Calculated properties

compound; symmetry; system; method; remark; result; expt.
Hf2Rh; No. 139; -; SevenNet-0 (machine-learned potential); -; heat of formation -0.63 eV/atom; Hf2Rh (Fd-3m): formation enthalpy = -201 kJ/mol (give or take 0.016)
V7InN2; No. 123; -; MACE-MPA-0 (machine-learned potential); -; bulk modulus K 199 GPa; -
KNaMnH6; F-43m; -; HSE; -; net magnetization 0.33 μ_B/atom; -
Cd2Hg5S7; No. 160; -; MS1; doubtful: it includes the strain energy of another functional's geometry; heat of formation -0.27 eV/atom; -
uranium diantimonide; No. 129; +1.5% uniaxial strain along [110]; GGA-PBEsol; -; avg. transverse strain εT -0.275 %; -
Mn2Rh3Ge; No. 164; at 6 GPa; r²SCAN; -; bulk modulus K 226 GPa; -
Y2Ni3InGe4; No. 115; -; AM05; doubtful; mean density of states in a window of roughly ±0.2 eV centred on EF 0.342 states/eV per atom; -
NpCo2Ge2; No. 139; -; GGA-PBEsol; -; "lattice parameter a 3.892 Å; unit-cell edge length c 10.04 Å; ρ 10.93 g/cm^3; mean nearest-neighbour distance 2.450 Å"; c = 9.556 Å (ThCr2Si2 type)
Nb3Ni2; No. 194; -; HSE; -; mean density of states in a window of roughly ±0.2 eV centred on EF 0.731 states/eV per atom; -
Ca3HfGeO7; No. 107; -; SCAN; doubtful: it includes the strain energy of another functional's geometry; heat of formation -3.08 eV/atom; -
CoAg2Cu3Sn6; P3m1; -; AM05; -; mean density of states in a window of roughly ±0.4 eV centred on EF 0.447 states/eV per atom; -
Y3Te2Se2; No. 12; -; r²SCAN+rVV10; -; mean density of states in a window of roughly ±0.2 eV centred on EF 0.272 states/eV per atom; -
Ag2GaBSe4; I-42m; -; GGA-PBEsol; -; computed bandgap 0.00 eV; -
Mn2Co5Si; No. 55; -; r²SCAN; doubtful: the cells may differ in a second way, such as a distortion that only some of them made, so their differences needn't come from the stated change; heat of formation -0.18 eV/atom; -
CaMg2CdTe3Se; No. 63; -; PET-OMat-S (machine-learned potential); -; bulk modulus K 45 GPa; -
Ti2Fe3Al; P4/mmm; +2% uniaxial strain along [001]; rMS-RPBEl; -; average volume per atom 12.6 A^3/atom; -
Ta2WFe; P4/mmm; spins alternating (100) planes; GGA-PBEsol; -; net magnetization 0.00 μ_B/atom; -
MgAu8; No. 139; -; GGA-PBEsol; -; mean density of states in a window of roughly ±0.2 eV centred on EF 0.319 states/eV per atom; -
La2OsRu2Ni; C2/m; -; MACE-MPA-0 (machine-learned potential); without LO-TO splitting; highest phonon wavenumber at q = 0 (without LO–TO splitting) 214 1/cm; -
Pb2Hg2STe3; No. 156; -; TM; -; average volume per atom 36.4 A^3/atom; -
tristrontium diarsenide; No. 167; -; optB86b-vdW; doubtful: it includes the strain energy of another functional's geometry; relative energy E_rel (reference: P-3m1 structure) 41.95 meV/atom; -
Al2InGaSe2S2; Cm; Cm order with 67% unlike pairs; HSE06+D3; -; computed bandgap 2.34 eV; -
TiVO4; No. 119; -1.5% biaxial strain in the (001) plane; r²SCAN; -; net magnetization 0.17 μ_B/atom; -
BaRu2SnO6; P4/mmm; -; SevenNet-0 (machine-learned potential); -; "elastic constant C11 176.8 GPa; elastic constant C12 185.6 GPa; elastic constant C13 136.8 GPa; elastic constant C33 212.1 GPa; elastic constant C44 60.15 GPa"; -